First-principles data

At the PBE0@PBE level, a sheet of β-GaSe (space group P63/mmc) (2 layers) shows a calculated band gap of 2.91 eV. Measurements on GaSe (P63/mmc) find a band gap of 2.3 eV (film, 3 layers, 77 K, scanning tunnelling spectroscopy).

At the r2SCAN+D3(BJ) level, trigonal MgCdAsCl (space group P3m1) shows a calculated band gap of 0.00 eV.

According to GGA-PBEsol, the (11-20) surface of PtTe2 (space group P-3m1) (6.1 Å film) has a calculated band gap of 0.00 eV. Experimentally, PtTe2 (layered 1T, P-3m1) has a band gap of 0.5 eV (monolayer, scanning tunneling spectroscopy).

According to GGA-PBE, a (0001) thin film of Ag (≈12 Å thick, Ag → In substitution at the outermost Ag sites) has a calculated band gap of 0.00 eV.